compound; space group; case; experiment; functional; average volume per atom [Å³ per atom]
YScIn₂N₄; Fmmm; -; -; vdW-DF; 13.7
Al₃Cu; Pm3̄m; -; -; DFT-PBEsol; 14.8
ordered MgSe₀.₇₅Te₀.₂₅; Cm; -3% biaxial strain in the (001) plane; -; PET-MAD-S 1.6 (machine-learned potential); 27.3
Ga2S3; R-3c; -; Ga2S3 (Cc): volume 21.34 Å³/atom (294 K, diffraction); SevenNet-l3i5 (machine-learned potential); 18.8
Al4TeSe2S; P3m1; -1.5% biaxial strain in the (0001) plane; -; CHGNet 0.3.0+D3(BJ) (machine-learned potential); 23.2
Bi₂O₂S; I4/mmm; -; -; WC; 17.9
CdNaO₂; P4/mmm; -; -; DFT-PBE; 12.7
CuZnSSe; P3m1; -; -; DFT-PBE; 20.6